Cohesive energy: theory against experiment

body-centered cubic Li
- lab: 39 kcal/mol, or 1.69 eV per atom (heat of sublimation, approximate)
- lab: 1.67 eV per atom (with the zero-point energy taken out)
- lab: 1.65 eV per atom (0 K)
- lab: 1.61 eV per atom (298 K)
- calculated, r2SCAN+rVV10: 1.62 eV/atom
- calculated, r2SCAN: 1.58 eV/atom

rock-salt YN
- lab: 1197 kJ/mol, or 6.203 eV per atom (heats of formation)
- calculated, PBE: 6.43 eV/atom
- calculated, r2SCAN+rVV10: 6.61 eV/atom
- calculated, the RPA on formation and cohesion (on r2SCAN's orbitals): 6.44 eV/atom
- calculated, AFQMC on cohesion (with the RPA's size correction): 6.5 eV/atom
- calculated, RPA, on the r2SCAN structure: 6.44 eV/atom
- calculated, r2SCAN: 6.41 eV/atom
- calculated, AFQMC, on the r2SCAN structure: 6.51 eV/atom

CdCl2-type ZnBr2 (R-3m)
- lab: 162.6 kcal/mol, or 2.35 eV per atom (CdCl2 type)
- calculated, r2SCAN: 2.36 eV/atom

YF3 (Pnma)
- lab: 6.14 eV per atom (heats of formation)
- calculated, PBE: 6.03 eV/atom

triclinic H3BO3
- lab: 3057.5 kJ/mol, or 4.527 eV per atom (298 K, enthalpy of atomisation at 298.15 K)
- calculated, r2SCAN+rVV10: 4.76 eV/atom

NbN (Fm-3m)
- lab: 7.49 eV per atom (NaCl type)
- lab: 7.405 eV per atom (NaCl type)
- calculated, RPA, on the r2SCAN structure: 6.92 eV/atom
- calculated, r2SCAN+rVV10: 6.97 eV/atom
- calculated, r2SCAN: 6.72 eV/atom
- calculated, the RPA on formation and cohesion (on r2SCAN's orbitals): 6.92 eV/atom

fluorite PuO2
- lab: 6.59 eV per atom (cubic, atomization enthalpy at 298 K, thermochemical cycle)
- calculated, r2SCAN: 6.55 eV/atom

α-HgI2 (P42/nmc)
- lab: 1.31 eV per atom (heats of formation)
- lab: 91.1 kcal/mol, or 1.32 eV per atom (298 K)
- calculated, r2SCAN+rVV10: 1.54 eV/atom

antifluorite Li2Te (Fm-3m)
- lab: 2.97 eV per atom (heats of formation)
- calculated, r2SCAN+rVV10: 3.09 eV/atom
- calculated, RPA, on the r2SCAN structure: 2.91 eV/atom
- calculated, AFQMC on cohesion (with the RPA's size correction): 3.112 eV/atom
- calculated, AFQMC, on the r2SCAN structure: 3.12 eV/atom
- calculated, r2SCAN: 3 eV/atom
- calculated, diffusion Monte Carlo on cohesion (with LDA's fixed nodes): 3.1 eV/atom
- calculated, diffusion Monte Carlo, on the r2SCAN structure: 3.11 eV/atom

diamond cubic Si (Fd-3m)
- lab: 4.63 eV per atom (experimental)
- lab: 4.66 eV per atom (diamond, 0 K)
- lab: 108 kcal/mol, or 4.68 eV per atom (298 K)
- calculated, AFQMC: 4.748 eV/atom
- calculated, the RPA on formation and cohesion (on r2SCAN's orbitals): 4.46 eV/atom
- calculated, AFQMC on cohesion (with the RPA's size correction): 4.758 eV/atom
- calculated, PBE: 4.56 eV/atom
- calculated, r2SCAN+rVV10: 4.82 eV/atom
- calculated, r2SCAN: 4.67 eV/atom
- calculated, diffusion Monte Carlo on cohesion (with LDA's fixed nodes): 4.64 eV/atom

AlSb (F-43m)
- lab: 160 kcal/mol, or 3.47 eV per atom
- lab: 3.52 eV per atom
- calculated, the RPA on formation and cohesion (on PBE's orbitals): 3.3 eV/atom
- calculated, r2SCAN: 3.34 eV/atom
- calculated, AFQMC, on the r2SCAN+rVV10 structure: 3.49 eV/atom
- calculated, PBE: 3.24 eV/atom
- calculated, diffusion Monte Carlo on cohesion (with LDA's fixed nodes): 3.35 eV/atom
- calculated, r2SCAN+rVV10: 3.51 eV/atom
- calculated, AFQMC on cohesion (with the RPA's size correction): 3.487 eV/atom
- calculated, RPA, on the r2SCAN+rVV10 structure: 3.3 eV/atom

hexagonal alpha-Al2S3
- lab: 4.59 eV per atom (heats of formation)
- calculated, r2SCAN: 4.45 eV/atom
- calculated, r2SCAN+rVV10: 4.58 eV/atom
- calculated, the RPA on formation and cohesion (on r2SCAN's orbitals): 4.27 eV/atom

rock-salt ScSb (Fm-3m)
- lab: 774 kJ/mol, or 4.01 eV per atom (heats of formation)
- calculated, r2SCAN: 4.41 eV/atom
- calculated, the RPA on formation and cohesion (on r2SCAN's orbitals): 4.39 eV/atom
- calculated, PBE: 4.35 eV/atom
- calculated, r2SCAN+rVV10: 4.64 eV/atom
- calculated, the RPA on formation and cohesion (on PBE's orbitals): 4.23 eV/atom
- calculated, the RPA on formation and cohesion (on PBEsol's orbitals): 4.21 eV/atom

scacchite (MnCl2) (R-3m)
- lab: 240.4 kcal/mol, or 3.475 eV per atom
- lab: 3.5 eV per atom (heats of formation)
- calculated, r2SCAN: 3.56 eV/atom
- calculated, r2SCAN+rVV10: 3.7 eV/atom
- calculated, RPA, on the r2SCAN+U+rVV10 structure: 3.26 eV/atom

black phosphorus (P) (Cmce)
- lab: 3.43 eV per atom (black phosphorus)
- calculated, r2SCAN: 3.39 eV/atom
- calculated, PBE: 3.48 eV/atom

fcc Ca (Fm-3m)
- lab: 1.825 eV per atom (0 K)
- lab: 1.83 eV per atom
- lab: 177.8 kJ/mol, or 1.843 eV per atom (standard enthalpy of atomization)
- calculated, r2SCAN+rVV10: 2.21 eV/atom
- calculated, r2SCAN: 2.08 eV/atom